hexagonal Al5CuLa3 (space group P-62m, #189) / r2SCAN meta-GGA / energy of formation: -0.4 eV/atom
Tl2C2O5 (space group C2/c) / r2SCAN+rVV10 / density: 6.36 g/cm³ / energy above competing phases: 41 meV/atom / cohesive energy: 5.07 eV/atom
orthorhombic ClCu2O2Y (space group Cmmm, #65) / r2SCAN meta-GGA / calculated least direct gap: 1.90 eV
brownmillerite Ba2In2O5 / DD-r2SCANH with spin-orbit coupling / calculated band gap: 3.1 eV; vs lab value: optical gap = 2.94 eV (at an unstated temperature, by diffuse reflectance spectroscopy, on a polycrystal)
CaAlGeH (space group R-3m), (10-14) surface / r2SCAN+rVV10 / surface energy: 0.7 J/m2
orthorhombic HfSbSc (space group Cmcm, #63) / a learned potential, on slabs that it relaxed and DFT didn't / mean surface energy of the equilibrium shape, from slabs that a learned potential relaxed and DFT didn't: 1.13 J/m² / share of the equilibrium shape on its main form of face, from slabs that a learned potential relaxed and DFT didn't: 43 % / flatness of the equilibrium shape, from slabs that a learned potential relaxed and DFT didn't: 1.56 / elongation of the equilibrium shape, from slabs that a learned potential relaxed and DFT didn't: 1.01 / sphericity of the equilibrium shape, from slabs that a learned potential relaxed and DFT didn't: 0.86
Cs3LuAs2 (space group Pccm) / r2SCAN+rVV10 / net moment: 0.0 μB/atom
Mg10Pd9Au2 (space group I4mm) / r2SCAN meta-GGA / calculated band gap: 0.0 eV
SrCd2Br6 (space group C2/m) / rev-vdW-DF2 / net moment: 0.0 μB/atom
P in Si(001) at −2% strain under Br at Δμ = 0 eV / VASP (PBE) / clearing potential: -0.896 eV / mean surface stress: -0.193 N/m / distance to a phase boundary: 0.85 eV
trigonal AlGaS2Se (space group P-3m1, #164), (0001) face / r2SCAN+rVV10 / semilocal ionisation energy: 7.43 eV / semilocal electron affinity: 5.57 eV
perovskite CaZrS3 (space group Pnma) / r2SCAN meta-GGA / density: 3.39 g/cm³ / energy above competing phases: 25 meV/atom / cohesive energy: 5.36 eV/atom